First-principles data

Crystal & Space group & Case & Functional & Remark & Computed VBM–CBM gap [eV] & expt. \\
\hline
monoclinic lanthanum orthoantimonate (LaSbO$_4$) & C2/c & - & DFT-HSE06 & - & 4.16 & - \\
SbF3 & Pnma & - & r2SCAN+D4 & - & 5.49 & SbF3 (Ama2): optical gap = 4.3 eV (UV-vis-NIR absorption edge) \\
Mg2ZrTiO6 & R3 & - & an optimally tuned hybrid with spin-orbit coupling & - & 6.39 & - \\
hexagonal molybdenum(III) bromide (MoBr$_3$) & P6$_3$/mcm & - & r2SCAN+U+rVV10 & - & 3.14 & - \\
cubic caesium silver bismuth bromide & - & - & an optimally tuned hybrid with spin-orbit coupling & - & 2.63 & band gap = 1.95 eV (double perovskite, diffuse reflectance) \\
Ca4UO5 & I4/m & - & r2SCAN+U & - & 0.00 & - \\
hexagonal K$_2$UTcO$_6$ & P$\bar{6}$m2 & - & DFT-r2SCAN & - & 0.68 & - \\
Zn3In2S6 & P3m1 & no spin & r2SCAN+rVV10 & - & 0.65 & Zn3In2S6 (P3m1): band gap = 2.8 eV (optical absorption) \\
K6MgSi8 & Pnnm & - & DFT-r2SCAN & - & 1.73 & - \\
rhombohedral TlScO$_2$ & R$\bar{3}$m & - & DFT-HSE06 & - & 1.46 & - \\
Au2BrCl & Cmm2 & - & r2SCAN+rVV10 & - & 1.72 & - \\
NdCr2B6 & Immm & - & DFT-PBE & 4f levels left out & 0.00 & - \\
tetragonal KBr$_2$ & I4/mmm & - & DFT-HSE06 & - & 2.60 & - \\
Cs4Cu4S5 & Cmmm & - & DFT-r2SCAN & - & 0.00 & - \\
trigonal CaAs$_2$O$_6$ & P$\bar{3}$1m & - & r2SCAN+rVV10 & - & 4.51 & - \\
orthorhombic Ba$_4$AlSbO$_8$ & Cmmm & - & G0W0 with spin-orbit coupling & - & 5.08 & - \\
orthorhombic BaSrFe$_2$O$_5$ & Immm & - & DFT-HSE06 & - & 1.84 & - \\
tetragonal HfOSe & P4/nmm & - & DD-r2SCANH with spin-orbit coupling & - & 1.55 & - \\
tetragonal CaZn(CO$_3$)$_2$ & P$\bar{4}$ & - & DFT-HSE06 & - & 5.78 & - \\
VSi & I41/amd & - & DFT-PBE & - & 0.00 & - \\
rhombohedral PbThBr$_6$ & R$\bar{3}$ & - & DFT-HSE06 & - & 4.17 & - \\
monoclinic Tl$_2$PbCl$_6$ & P2$_1$/c & - & DFT-HSE06 & - & 1.96 & - \\
orthorhombic manganese monouranate (MnUO$_4$) & Imma & - & r2SCAN+rVV10 & - & 0.00 & - \\
CeFe3Pd12 & R-3m & - & DFT-r2SCAN & - & 0.00 & - \\